| crystal | space group | case | experiment | method | remark | result |
|---|---|---|---|---|---|---|
| rhombohedral ZrSn3S6Se2 | R-3m, rhombohedral | - | - | evGW0@r²SCAN | - | calculated energy band gap 1.46 eV |
| tetragonal RbIn4 | I4/mmm, tetragonal | - | - | BEEF-vdW | - | mean density of states in a window of roughly ±0.2 eV centred on E_F 0.461 states/eV per atom |
| monoclinic POFCl2 | P21/c, monoclinic | P = 2 GPa | - | DD-RSH-CAM | - | calculated minimum direct band gap 9.844 eV |
| trigonal CsGaAsH | P3m1, trigonal | - | - | PBE0 | - | calculated minimum direct band gap 2.305 eV |
| AlGa3Se2S2 | Pm | - | - | rVV10 | doubtful | effective mass of electrons 0.13 m_e |
| tetragonal TiNbGa2As2 | P4mm, tetragonal | - | - | SevenNet-0 (machine-learned potential) | - | lowest zone-center optical phonon frequency (negative if imaginary) 76.95 cm^-1 |
| YRhF6 | R-3 | - | - | DFT-PBEsol | - | bulk elastic modulus 10 GPa |
| Cs2SnHgBr6 | R-3 | +3.6% biaxial strain in the (0001) plane, other dimensions held | - | GW (G0W0 from HSE06) | - | calculated energy band gap 1.45 eV |
| rhombohedral magnesium selenide | R3m, rhombohedral | - | - | PET-MAD-S 1.6+D3(BJ) (machine-learned potential) | - | lowest zone-center optical phonon frequency (negative if imaginary) 50.65 cm^-1; mean κ_lat (T = 300 K) 18.29 W/mK; lattice contribution to the thermal conductivity normal to the c axis at room temperature 18.72 W/mK; c-axis κ_lat at room temperature 17.44 W/mK; average κ_L at room temperature (isotopically pure) 19.97 W/mK |
| monoclinic Zr3S3SeTe2 | Cm, monoclinic | +3% (001) biaxial strain | - | rVV10 | without LO-TO splitting | highest-frequency Γ mode without LO–TO splitting 303 cm^-1 |
| monoclinic Ba3SrHf2Se8 | C2, monoclinic | - | - | DFT-r2SCAN | - | V/N 33.9 A^3/atom |
| Ga7AlN5As3 | P3m1 | -1.5% biaxial strain in the (0001) plane | - | HSEsol | - | mean density of states in a window of roughly ±0.4 eV centred on E_F 0.055 states/eV per atom; elastic strain energy 5.835 meV per atom; avg. in-plane stress (+ = tension) -4.368 GPa |
| monoclinic Ga6Sb3Se2S | C2/m, monoclinic | - | - | PET-OMAD-S (machine-learned potential) | doubtful: the cell and its end members may not have kept one structure | enthalpy of mixing ΔH_mix from the R-3m end members Ga2SbSe and Ga2SbS 1.714 meV per atom |
| rhombohedral gold(I) cyanide | R3m, rhombohedral | - | AuCN (P6mm): highest zone-centre phonon = 2236 cm⁻¹ (powder, infrared spectroscopy) | HSE06+D3 | without LO-TO splitting | highest-frequency Γ mode without LO–TO splitting 2334 cm^-1 |
| hexagonal Sn2S | P63/mmc, hexagonal | - | - | HSE12 | - | V/N 24.1 A^3/atom |
| orthorhombic Sc5Al3N8 | Immm, orthorhombic | - | - | DD-r²SCANH | - | calculated minimum direct band gap 1.687 eV |